## tetragonal CaMoS4 in I4_1/a
DFT-LDA results
lowest optical phonon at the zone centre (negative if imaginary): 22.34 cm⁻¹

## monoclinic MgBiSbF8 in Cm
PET-MAD-S 1.6+D3(BJ) (machine-learned potential) results
volume: 14 Å³/atom

## orthorhombic W3Pt6CoCu2 in Cmmm
DFT (PBEsol) results
net magnetic moment: 0.2 μB/atom

## rhombohedral LaZnPO in R-3m
AM05 results
hole mass (harmonic mean over directions): 0.407 m_e

## hexagonal HfZrGeN in P-6m2
MACE-MPA-0 (machine-learned potential) results
elastic constant C44: 97.87 GPa
Poisson's ratio (Hill average): 0.319
longitudinal speed of sound in a polycrystal: 5.229 km/s
transverse speed of sound in a polycrystal: 2.697 km/s
elastic Debye temperature: 359.7 K

## monoclinic RaS2 in C2/c
r2SCAN meta-GGA results
mean electronic relative permittivity: 4.362
long-wavelength refractive index (mean over directions): 2.088

## tetragonal Cs5AuO2Te in P4/mmm
DFT (PBEsol) results
shear modulus (Hill average): 8.27 GPa
Young's modulus (Hill average): 21.86 GPa
elastic constant C11: 35.25 GPa
elastic constant C12: 8.82 GPa
elastic constant C13: 13.03 GPa

## triclinic CuC2N2Te2 in P-1
rVV10 results
remark: without LO-TO splitting
highest zone-center phonon frequency: 2098 cm-1

## tetragonal Au3ZnAl2 in P4/mmm, on the lattice of Ni3ZnAl2
GAM results
density of states within about 0.2 eV of the Fermi level: 0.182 states/eV per atom

## TiPt2S3Se3 in Cm
DFT-LDA results
remark: doubtful: it includes the strain energy of another functional's geometry
formation energy: -0.7 eV/atom

## rhombohedral NaBe4Sb3 in R-3m
PET-OMat-S (machine-learned potential) results
remark: without LO-TO splitting
highest zone-center phonon frequency: 510 cm-1

## marcasite-type iron diselenide in Pnnm
DFT (PBEsol) results
lowest optical phonon at the zone centre (negative if imaginary): 149.4 cm⁻¹
mean lattice thermal conductivity at 300 K: 29.91 W/(m K)
mean lattice thermal conductivity at 300 K with a single isotope of each element: 35.53 W/(m K)
lab value: thermal conductivity 7.96 W/(m K) (polycrystal, 99.7% dense, 300 K, less the electrons' part, laser flash)

## orthorhombic Zr2Nb2CN3 in Cmmm
MS-B86bl results
volume: 12 Å³/atom

## TiNbMoSi in P4mm
DFT (PBEsol) results
remark: without LO-TO splitting
highest zone-center phonon frequency: 312 cm-1

## monoclinic BiRhI6 in C2, -0.75% uniaxial strain along [100]
rVV10 results
energy relative to the unstrained cell: 0.150 meV/atom
uniaxial stress, positive in tension: -0.165 GPa

## Ba2AgAuSb2 in Pc, +1% uniaxial strain along [100]
r2SCAN meta-GGA results
volume: 32 Å³/atom

## NaBi2TaO6 in R3, +3% biaxial strain in the (10-10) plane, other dimensions held
AM05 results
energy relative to the unstrained cell: 11.56 meV/atom
mean in-plane stress, positive in tension: 3.871 GPa

## trigonal MgHgZn2Se4 in P3m1
DFT (PBEsol) results
volume: 25 Å³/atom

## hexagonal MgMoN2 in P6_3mc
DFT (PBEsol) results
volume: 11 Å³/atom
lab value: MgMoN2 (P63/mmc): volume 9.68 Å³/atom (298 K, diffraction)

## orthorhombic Ga3BP4 in Amm2
r2SCAN meta-GGA results
computed band gap: 1.1 eV

## Co4CuAgAl2 in Cmmm, +1.5% biaxial strain in the (001) plane
r2SCAN meta-GGA results
computed band gap: 0.0 eV

## trigonal AlSiCN in P3m1, +1.5% biaxial strain in the (11-20) plane
r2SCAN meta-GGA results
volume: 11 Å³/atom

## hexagonal close-packed ruthenium
PET-MAD-S 1.6 (machine-learned potential) results
lowest optical phonon at the zone centre (negative if imaginary): 187.3 cm⁻¹

## tetragonal ordered In0.8Al0.2As in I-4
r2SCAN meta-GGA results
density: 5.253 g/cm³
mean distance to the nearest neighbour: 2.550 Å
lattice constant a: 9.509 Å
lattice constant c: 6.019 Å
mean distance from the As site to its 4 nearest neighbours: 2.607 Å

## tetragonal YCoAl5 in P4/mmm, +3% uniaxial strain along [100]
PBEsol+DMFT results
largest lasting moment of a d shell in the paramagnet: 0.036 μB
largest instantaneous moment of a d shell: 1.329 μB
mass enhancement of the quasiparticles: 1.097

## BaCaLa2O5 in Immm
OFR2 results
volume: 17 Å³/atom

## orthorhombic ordered GaP0.6As0.4 in Imm2, on the lattice of In5P3As2
r2SCAN meta-GGA results
mean distance to the nearest neighbour: 2.559 Å
mean distance from the Ga site to its 4 nearest neighbours: 2.593 Å

## rhombohedral TiNbC2 in R3m
DFT (PBEsol) results
density of states within about 0.2 eV of the Fermi level: 0.467 states/eV per atom
mean Fermi velocity: 3.264 10⁵ m/s

## Zn2Pb2Bi3As in C2
LAK results
remark: doubtful: it includes the strain energy of another functional's geometry
formation energy: 0.0 eV/atom

## rhombohedral HgZn3Se2Te2 in R3m, +1% uniaxial strain along [1-100]
HSE06 hybrid DFT results
computed band gap: 0.4 eV

## CaGaAlTe4 in P4/nbm
r2SCAN meta-GGA results
lowest optical phonon at the zone centre (negative if imaginary): 45.10 cm⁻¹

## K2Ca2BiAs in P4mm, +0.75% biaxial strain in the (001) plane
DFT-LDA results
volume: 35 Å³/atom